Computed values

Q: What does PET-OMAD-S (machine-learned potential) give for Ge2Sc2S2Te3 [Cm] (at 1.5 GPa)?
A: The average volume per atom is 24.2 A^3/atom.

Task: estimate the MS2 result for CaPbSn2O6 [P4/mmm].
Answer: average volume per atom 13.2 A^3/atom

Q: What does PBEsol give for Zn5MgO6 [Cm]?
A: The average volume per atom is 11.8 A^3/atom.

Q: What does r2SCAN give for SnZnPd2La2 [Pc] (biaxial ε∥ = -1.2%, (100) plane)?
A: The average volume per atom is 23.7 A^3/atom.

In experiments on unstrained CoCO3 (R-3c), the volume is 9.39 Å³/atom (diffraction).
Task: estimate the r2SCAN result for spherocobaltite (cobaltous carbonate) (under uniaxial strain of -1.5% in the [0001] direction).
Answer: average volume per atom 9.2 A^3/atom

Task: estimate the PBEsol result for Rb2AgInCl6 double perovskite [Fm-3m] (-1% biaxial strain in the (001) plane).
Answer: average volume per atom 27.0 A^3/atom

Q: What does PBE give for CoBeCaGe2 [P4/nmm]?
A: The average volume per atom is 16.1 A^3/atom.

Q: What does PBE give for Rh2Co4Ni [Imm2]?
A: The average volume per atom is 12.0 A^3/atom.

Task: estimate the PBE result for Au2Ni3Sn2 [C2/m] (-0.75% uniaxial strain along [001]).
Answer: average volume per atom 17.5 A^3/atom

Task: estimate the PBEsol result for NbScSi2 [Pmn2_1] (biaxial ε∥ = -2.4%, (010) plane).
Answer: average volume per atom 15.7 A^3/atom

Task: estimate the PBE result for GST225 [Cm] (under uniaxial strain of +1.5% in the [001] direction).
Answer: average volume per atom 32.5 A^3/atom

Task: estimate the rigid-ion Morse (force field) result for ZrSi3O8 [Fmm2] (biaxial ε∥ = +3%, (100) plane).
Answer: average volume per atom 21.8 A^3/atom